First-principles data

Q: What does PET-OMat-S (machine-learned potential) give for hexagonal AlInCu2O4 (space group P-6m2) (uniaxial strain ∥ [0001]: +1%)?
A: The average volume per atom is 12 Å3/atom.

Q: What does PET-OMat-S (machine-learned potential) give for hexagonal ordered Ge1.5Si1.5N4 (space group P-6) ((0001) in-plane biaxial strain of -0.8%)?
A: The average volume per atom is 11 Å3/atom.

Task: estimate the r2SCAN result for fluorite-type CoSi2 (space group Fm-3m) (+2% uniaxial strain along [111]).
Answer: average volume per atom 13 Å3/atom
Experiment gives unstrained CoSi2 (Fm-3m) a volume of 12.87 Å³/atom (diffraction).

Q: What does PBE give for ScGa2AlO6 (space group Cm)?
A: The average volume per atom is 11 Å3/atom.

Q: What does PBE give for GaP?
A: The average volume per atom is 21 Å3/atom.
As measured, GaP (F-43m) has a volume of 20.24 Å³/atom (diffraction).

Q: What does LDA give for trigonal ZnMg2O3 (space group P3m1) ((0001) in-plane biaxial strain of -1.6%)?
A: The average volume per atom is 11 Å3/atom.

Q: What does MACE-MPA-0 (machine-learned potential) give for rhombohedral ZrCdN2 (space group R-3m)?
A: The average volume per atom is 13 Å3/atom.

Q: What does PET-OMAD-S (machine-learned potential) give for ilmenite KSbO3?
A: The average volume per atom is 15 Å3/atom.
In the lab, KSbO3 (R-3) shows a volume of 15.11 Å³/atom (diffraction).

Q: What does PBEsol give for monoclinic VNaS2 (space group C2/m)?
A: The average volume per atom is 17 Å3/atom.
In experiments on VNaS2 (R3m), the volume is 16.98 Å³/atom (diffraction).

Task: estimate the PET-OMAD-S (machine-learned potential) result for trigonal ordered Sn0.25Si0.75C (space group P3m1) ((0001) in-plane biaxial strain of -3%).
Answer: average volume per atom 11 Å3/atom

Task: estimate the PW91 result for rhombohedral VTiCN (space group R3m).
Answer: average volume per atom 9 Å3/atom

Task: estimate the SevenNet-0 (machine-learned potential) result for Rb2Cu3S4 (space group Fmmm).
Answer: average volume per atom 24 Å3/atom